DFT results

When Li2NpS3 (space group C2/m) is calculated with HSE06, the calculated band gap is 2.5 eV.
We ran r²SCAN+rVV10 on ZrMnBa$_2$S$_5$ (space group Cmc2$_1$) and found that its magnetic moment is 0.0 μB per atom.
When SnBi$_4$S$_7$ (space group P2$_1$/m) is calculated with r²SCAN+rVV10, the field gradient Vzz (Sn) is -8.63 ×10²¹ V/m² and the field gradient's asymmetry (Sn) is 0.33.
When K3Ge(OH)S3·H2O (space group P-1) is calculated with r2SCAN, the mean Bader basin volume (K) is 21.7 Å³, the mean Bader basin volume (Ge) is 11.8 Å³, the mean Bader basin volume (O) is 19.6 Å³, the mean Bader basin volume (H) is 2.3 Å³ and the mean Bader basin volume (S) is 36.3 Å³.
When PtLa$_2$ (space group Pnma) is calculated with r2SCAN, the states at the Fermi level per eV per atom of its element (La 5d) is 1.04, the states at the Fermi level per eV per atom of its element (La 4f) is 0.12 and the states at the Fermi level per eV per atom of its element (Pt 5d) is 0.20.
We ran r2SCAN on AgLi$_3$O$_3$ (space group P4$_2$/mnm) and found that its volume is 10 Å³ per atom.
We ran r2SCAN on Ba$_5$B$_3$O$_9$F (space group Pnma) and found that its distance to the next valence band is 0.00 eV.
We ran r²SCAN+rVV10 on TaInBa$_2$S$_6$ (space group P2$_1$/c) and found that its hole mass (along b) is 1.6 m_e, its hole mass (at 14° from c) is 1.9 m_e and its hole mass (at 14° from the normal to the bc plane) is 3.1 m_e.
When CuSbTe3 (space group P21/m) is calculated with r²SCAN+rVV10, the colour CIELAB (L*) is 78, the colour CIELAB (a*) is -3, the colour CIELAB (b*) is 1 and the colour CIELAB (C*) is 3.
When CuErP$_2$ (space group Pnma) is calculated with r2SCAN, the mean Bader basin volume (Er) is 14.5 Å³, the mean Bader basin volume (Cu) is 11.6 Å³ and the mean Bader basin volume (P) is 20.1 Å³.
When VNiK$_2$S$_4$ (space group Fddd) is calculated with r²SCAN+rVV10, the energy above hull is 0.0 meV/atom, the cohesive energy is 4.17 eV/atom and the density is 2.77 g/cm³.
We ran r2SCAN on hexagonal perovskite Ru$_2$YbBa$_3$O$_9$ and found that its electrons per atom (filled shells, Ru 4d) is 5.7, its band centre from the Fermi level (filled shells, Ru 4d) is -4.57 eV, its electrons per atom (filled shells, O 2p) is 5.0 and its band centre from the Fermi level (filled shells, O 2p) is -3.62 eV.
When CsCdCmSe$_3$ (space group Cmcm) is calculated with r²SCAN+rVV10, the electrons per atom (filled shells, Cs 5p) is 6.0, the band centre from the valence band top (filled shells, Cs 5p) is -7.88 eV, the electrons per atom (filled shells, Cd 4d) is 10, the band centre from the valence band top (filled shells, Cd 4d) is -8.06 eV, the electrons per atom (filled shells, Cm 6d) is 1.9 and the electrons per atom (filled shells, Cm 5f) is 7.2.
When Ta$_4$CrS$_8$ (space group P6$_3$/mmc) is calculated with r2SCAN, the bulk modulus is 86 GPa.
When IrPdSn2 (space group Pmc21) is calculated with r2SCAN, the states at the Fermi level is 0.26 per eV per atom.
We ran r2SCAN on CaCu2Sb2 (space group I4/mmm) and found that its quadrupole coupling size (Cu) is 1.30 MHz, its highest NQR line (Cu) is 0.652 MHz, its field gradient Vzz (Sb) is 23.3 ×10²¹ V/m², its field gradient's asymmetry (Sb) is 0.00, its quadrupole coupling size (Sb) is 306 MHz and its highest NQR line (Sb) is 91.7 MHz.
We ran r2SCAN on V$_5$Si$_3$ (space group P6$_3$/mcm) and found that its volume is 13 Å³ per atom. Measurements on V5Si3 (I4/mcm) find a volume of 13.21 Å³/atom (diffraction).
We ran r2SCAN on Rh$_3$La$_4$Si (space group Pmm2) and found that its unscreened plasma energy of free electrons is 2.81 eV, its least unscreened plasma energy over polarisations is 2.01 eV, its lowest plasmon is 10.78 eV, its plasmonic quality −ε1/ε2 at 633 nm is 0.00, its sunlight absorbed by an opaque piece is 42 % and its daylight through a 10 nm film is 21 %.
When BaAu11Ga (space group C2/m) is calculated with r2SCAN, the mean Bader basin volume (Ba) is 23.6 Å³, the mean Bader basin volume (Au) is 19.9 Å³ and the mean Bader basin volume (Ga) is 12.6 Å³.
We ran r²SCAN+rVV10 on ScCuKCl$_6$ (space group C2) and found that its electron density of states mass is 4.5 m_e, its effective density of conduction states at 300 K is 2.4e+20 per cm³, its distance to the next conduction band of its spin is 2.58 eV, its distance to the conduction bottom of the other spin is 2.67 eV, its hole mass is 12 m_e and its hole density of states mass is 9.5 m_e.
When Ga$_4$InPt$_3$La$_2$ (space group P$\bar{4}$m2) is calculated with r2SCAN, the reflectance (450 nm) is 48 %, the reflectance (550 nm) is 51 %, the reflectance (633 nm) is 54 % and the reflectance (650 nm) is 55 %.
We ran r²SCAN+rVV10 on MnAs$_2$Se$_4$ (space group C2/m) and found that its shear modulus is 13.1 GPa, its Young's modulus is 34.3 GPa, its Poisson ratio is 0.31, its density is 5.21 g/cm³, its hydrostatic bulk modulus is 25.3 GPa and its universal anisotropy index is 9.4.
We ran r2SCAN on Zn$_2$Cu$_8$Mn (space group P$\bar{1}$) and found that its shear modulus is 52.0 GPa, its Young's modulus is 139 GPa, its Poisson ratio is 0.34, its density is 8.67 g/cm³, its hydrostatic bulk modulus is 143 GPa and its universal anisotropy index is 2.3.
When PtNiLa (space group P$\bar{6}$m2) is calculated with r2SCAN, the plasma frequency is 2.81 eV, the rms Fermi velocity is 3.85 ×10⁵ m/s, the resistivity times mean free path is 27.0 ×10⁻¹⁶ Ω m², the lowest plasma frequency is 2.67 eV, the highest plasma frequency is 3.07 eV and the resistivity times mean free path along best axis is 23.2 ×10⁻¹⁶ Ω m².